First-principles data

crystal  space group  case  functional  result  expt.
CsInCl₃  Fm3̄m  -  B1WC  calculated smallest direct gap 2.720 eV  CsInCl3 (charge-ordered distorted double perovskite, I4/m): optical gap = 2.9 eV (300 K, optical absorbance in diamond anvil cell)
Ruddlesden-Popper dibarium stannate  -  +4.5% strain along the [100] axis, no transverse cell relaxation  DD-r²SCANH  calculated smallest direct gap 5.308 eV  -
TaNO  C2/m  uniaxial strain ε = -4.5% along [001]  DFT-HSE06  calculated smallest direct gap 3.555 eV  unstrained TaNO (C2/m): smallest direct gap = 2.59 eV (powder, optical)
Cs₂Sr₂PBi  P4mm  -  mBJ  calculated smallest direct gap 1.919 eV  -
MgHgO₂  R3̄m  +2% strain along the [11̄00] axis, no transverse cell relaxation  DFT-HSE06  calculated smallest direct gap 3.683 eV; energy relative to the unstrained cell 2.094 meV/atom; uniaxial stress, positive in tension 2.790 GPa  -
BeZnSe₂  Pmc2₁  -  DFT (LDA)  calculated smallest direct gap 2.393 eV  -
anti-K2NiF4-type Ca₄Bi₂O  -  sheared by +3% between the [100] and [001] axes  DFT-r2SCAN  calculated smallest direct gap 1.475 eV  -
GeSi₃  P4̄m2  (001) plane strained biaxially by +1.5%, remaining dimensions unchanged  rSCAN  calculated smallest direct gap 0.788 eV  -
ZrHfGeS₆  P3m1  -  GW (G₀W₀@HSE06)  calculated smallest direct gap 2.318 eV  -
ZnLa₂SiO₆  R3̄  -  SCAN0  calculated smallest direct gap 7.043 eV  -
Mg₂Pb₅Se₂Te₅  R3m  -  B1WC  calculated smallest direct gap 1.197 eV  -
RaSr2Se3  P-3m1  +1% biaxial strain in the (11-20) plane  M05-2X  calculated smallest direct gap 5.589 eV  -